DFT results

Ba7Ru4O15Br2 in R-3m
functional: r²SCAN
formation energy from the elements: -2.2 eV per atom

LiLuI4 in P2/c
functional: r²SCAN
formation energy from the elements: -1.5 eV per atom

Eu3SnI8 in R-3m
functional: r2SCAN+rVV10
formation energy from the elements: -1.5 eV per atom

α-TeO2 in P41212
functional: r2SCAN+U+rVV10
formation energy from the elements: -1.2 eV per atom
expt.: formation enthalpy = -77.69 kcal/mol (298 K)

K2NbSbO6 in Fm-3m
functional: PBE
formation energy from the elements: -2.0 eV per atom

Fe3Ge2Sb in P6/mmm
functional: r²SCAN
formation energy from the elements: 0.0 eV per atom

MgAl2H8 in C2, no spin
functional: vdW-DF-cx
formation energy from the elements: 0.0 eV per atom
expt.: MgAl2H8 (P-3m1): formation enthalpy = -70.6 kJ/mol, or -0.06652 eV/atom (powder, 298.15 K, calorimetry)

BaTc4Sb12 in Im-3
functional: r²SCAN
formation energy from the elements: -0.2 eV per atom

chalcopyrite CuBSe2 in I-42d
functional: PBE
formation energy from the elements: -0.1 eV per atom

Eu2PF2 in P-3m1
functional: r²SCAN
formation energy from the elements: -3.0 eV per atom

cubic antiperovskite Sr3SbN
functional: PBE
formation energy from the elements: -0.9 eV per atom

SrZnO2 in Pnma
functional: r2SCAN+rVV10
formation energy from the elements: -2.4 eV per atom

CoSi3P3 in Cm
functional: PBE
formation energy from the elements: -0.3 eV per atom

SrNi2P2 in I4/mmm
functional: r2SCAN+rVV10
formation energy from the elements: -0.9 eV per atom

CrCoGe in P-62m
functional: PBE
formation energy from the elements: -0.1 eV per atom

HfTi2N3Cl3 in P2/c
functional: r2SCAN+rVV10
formation energy from the elements: -2.0 eV per atom